First-principles data

compound	space group	case	method	remark	result	expt.
Ag6AsPO8	R3	-4.5% biaxial strain in the (10-10) plane	evGW0@r2SCAN	doubtful: the cells may differ in a second way, such as a distortion that only some of them made, so their differences needn't come from the stated change	calculated smallest direct gap 1.735 eV	-
ordered GeSe$_{0.25}$Te$_{0.75}$	Pmc2$_1$	under biaxial strain of +3% in the (001) plane	GW (G0W0 from r2SCAN)	-	calculated smallest direct gap 0.785 eV	-
Ar	R-3m	at 2 GPa	HSE06+D3	-	calculated smallest direct gap 10.60 eV; enthalpy relative to the bcc structure -6.340 meV/atom	Ar (Fm-3m) at ambient pressure: band gap 14.16 eV (limit of the j=3/2 exciton series)
Pb$_2$CaSe$_3$	I4/mmm	-	PBE0	-	calculated smallest direct gap 2.081 eV	-
MgBe$_4$Te$_5$	I$\bar{4}$m2	-	DFT-PBEsol	-	calculated smallest direct gap 1.883 eV	-
Al$_2$YLaO$_6$	Imm2	P = 9 GPa	HSE06@PBE	-	calculated smallest direct gap 5.976 eV	-
Al$_3$B$_3$P$_4$As$_2$	P3m1	-	HISS	-	calculated smallest direct gap 1.893 eV; hole mass (harmonic mean over directions) 0.344 m_e	-
Ga$_2$K$_2$As$_3$	P2$_1$/c	+2.25% strain along the [100] axis, no transverse cell relaxation	DFT-HSE06	-	calculated smallest direct gap 1.710 eV; hole mass (harmonic mean over directions) 0.383 m_e; energy relative to the unstrained cell 2.909 meV/atom; uniaxial stress, positive in tension 1.530 GPa	-
Cr3GaHfSe8	#160	120-degree spin ordering	DFT-HSE06	-	calculated smallest direct gap 1.024 eV; largest spin moment on one atom 3.022 μB	-
SnS$_3$	P2$_1$/m	P = 1.5 GPa	QSGW	-	calculated smallest direct gap 0.870 eV; median energy of the optical transitions 2.802 eV	-
C$_8$O$_4$S$_2$	Pnnm	-	HLE17	-	calculated smallest direct gap 1.819 eV	-
YSiO	R$\bar{3}$m	-	GW (G0W0 from r2SCAN)	-	calculated smallest direct gap 1.565 eV; median energy of the optical transitions 4.542 eV	-
SnZnCu$_2$S$_4$	I$\bar{4}$	under biaxial strain of +2.4% in the (110) plane	DFT-HSE06	-	calculated smallest direct gap 1.371 eV	-
LaSb$_2$O$_4$Cl	P4/mmm	-	DFT-HSE06	-	calculated smallest direct gap 2.538 eV; hole mass (harmonic mean over directions) 0.764 m_e	-
C$_6$H$_4$ClAs$_3$	P$\bar{1}$	-	HISS	-	calculated smallest direct gap 1.613 eV	-
Sc$_2$S$_3$	R$\bar{3}$m	-	HSE06+D3	-	calculated smallest direct gap 3.324 eV; median energy of the optical transitions 6.049 eV	Sc2S3 (Fddd): band gap 2.8 eV